indium phosphide (InP)
functional: GFN1-xTB (tight binding)
compression modulus: 68 GPa
measured: bulk modulus = 71 GPa (from measured elastic constants)

indium fluoride (InF3) [No. 221], on the lattice of ScF3
functional: BLYP
compression modulus: 135 GPa

face-centered cubic ruthenium
functional: PBE+rVV10L
compression modulus: 320 GPa
measured: Ru (P63/mmc): bulk modulus = 320.8 GPa (300 K)

iron zirconium oxide FeZrO3 [No. 161]
functional: SevenNet-0 (machine-learned potential)
compression modulus: 136 GPa

intermetallic AuMgPt4 [No. 174]
functional: SevenNet-0 (machine-learned potential)
compression modulus: 182 GPa

ZrGeSi2O8 [No. 6]
functional: DFT-PBEsol
compression modulus: 249 GPa

wurtzite boron nitride
functional: PW91
compression modulus: 375 GPa
measured: bulk modulus = 400 GPa (wurtzite, 300 K)

TaC [F-43m]
functional: DFT-PBE
compression modulus: 228 GPa
measured: TaC (rock salt, Fm-3m): bulk modulus = 283 GPa (single crystal, from measured single-crystal elastic constants)